With DFT-PBE, we obtain for a sheet of HfSn3Se6S2 (+1.5% biaxial strain in its plane) an electron affinity of 5.73 eV.

Calculations on YSmCuO4 in I4mm with DFT-PBE yield a formation energy of -2.55 eV/atom.

Calculations on WMoS2Se2 in P3m1 (-2.4% biaxial strain in the (0001) plane) with PBE+D3(BJ) yield a lattice constant a of 3.137 Å, a lattice constant c of 12.56 Å, a density of 7.787 g/cm³, a mean distance to the nearest neighbour of 2.433 Å, a shortest distance from S to its first shell of neighbours of 2.389 Å and a longest distance from S to its first shell of neighbours of 2.397 Å.

With WC, we obtain for tetragonal PbTiO3 in P4mm (+1% biaxial strain in the (001) plane) a calculated smallest direct gap of 2.009 eV.

Calculations on ordered ZnSe0.5Te0.5 in R3m with optB88-vdW (remark: without LO-TO splitting) yield a highest zone-center phonon of 211 cm-1.

Calculations on ZrPtS4 in P2/m (-1.6% biaxial strain in the (100) plane) with DFT-PBEsol yield a calculated smallest direct gap of 0.688 eV.

With DFT-PBEsol, we obtain for Nb2CSn MAX phase a volume of 15.5 Å³/atom.

With vdW-DF, we obtain for LaAgZn in P-6m2 a density of states within about 0.2 eV of the Fermi level of 0.815 states/eV per atom, a mean Fermi velocity of 3.880 10⁵ m/s, a shear modulus (Hill average) of 20.62 GPa, a Young's modulus (Hill average) of 54.27 GPa, an elastic constant C11 of 91.40 GPa and an elastic constant C12 of 42.60 GPa.

With PBE+U, we obtain for AuCoO3 in Cmcm a magnetic moment of 0.00 μB/atom.

Calculations on Ta5NbRu6 in C2/m with PET-OMAD-S (machine-learned potential) yield a lowest optical phonon at the zone centre (negative if imaginary) of 59.60 cm⁻¹.

When BaTiO3 (P4mm) is measured, the volume is 12.86 Å³/atom (diffraction). With DFT-PBEsol, we obtain for tetragonal BaTiO3 in P4mm a volume of 12.8 Å³/atom.

Calculations on InAlO3 in R32 (-2.25% biaxial strain in the (11-20) plane) with DFT-PBEsol yield an electron effective mass of 0.26 m_e.